First-principles data

With SevenNet-l3i5 (machine-learned potential), we obtain for Pb₂ZrSnO₆ in Amm2, no. 38 an E_f of -1.90 eV per atom.
With PBEsol, we obtain for BaSrTiZrO₆ in F4̄3m, no. 216 an E_f of -3.31 eV per atom.
Calculations on MnRuNiGe in F-43m with MACE-MPA-0 (machine-learned potential) yield an E_f of -0.19 eV per atom.
Calculations on BaCaSn₂O₆ in Pm, no. 6 with PBEsol yield an E_f of -2.26 eV per atom.
In the lab, MgGeO3 (phase not stated) shows a formation enthalpy of -1208.3 kJ/mol (298 K). With PBE, we obtain for ilmenite-type MgGeO₃ an E_f of -2.10 eV per atom.
Calculations on Ca3Hf3Al2C2 in P-4m2 with PET-OMat-S (machine-learned potential) yield an E_f of -0.14 eV per atom.
Calculations on TaTi₃Si₃Ge in Pm, no. 6 with LDA yield an E_f of -0.72 eV per atom.
With PET-MAD-S 1.6+D3(BJ) (machine-learned potential), we obtain for LiAgH₂ in Pmn2₁, no. 31 an E_f of -0.09 eV per atom.
With MACE-MPA-0+D3(BJ) (machine-learned potential), we obtain for In₃GaSe₃S in P3m1, no. 156 an E_f of -0.54 eV per atom.
Calculations on MgGeO2 in Amm2 with vdW-DF-C09 (remark: doubtful: it includes the strain energy of another functional's geometry) yield an E_f of -1.88 eV per atom.
With LDA, we obtain for InGa₃N₂Sb₂ in R3m, no. 160 an E_f of 0.07 eV per atom.
Calculations on CdHg4S5 in R3m with LAK (remark: doubtful: it includes the strain energy of another functional's geometry) yield an E_f of -0.21 eV per atom.
Calculations on Pt₃NiTi₂Si₂ in Pm, no. 6 with r2SCAN (remark: doubtful: it includes the strain energy of another functional's geometry) yield an E_f of -0.74 eV per atom.
With PBE, we obtain for Si2CGe in Cm (remark: doubtful: it includes the strain energy of another functional's geometry) an E_f of 0.32 eV per atom.
Experimentally, HfTiO4 (orthorhombic alpha-PbO2 type, disordered, Pbcn) has a formation enthalpy of -2034 kJ/mol (powder, 298 K, oxide-melt solution calorimetry with tabulated oxide enthalpies). Calculations on HfTiO₄ in C2/m, no. 12 (ordered, space group C2/m, 75% unlike pairs) with MACE-MPA-0 (machine-learned potential) yield an E_f of -3.46 eV per atom.
With rev-vdW-DF2, we obtain for PbMgSe₂ in P6̄m2, no. 187 an E_f of -0.64 eV per atom.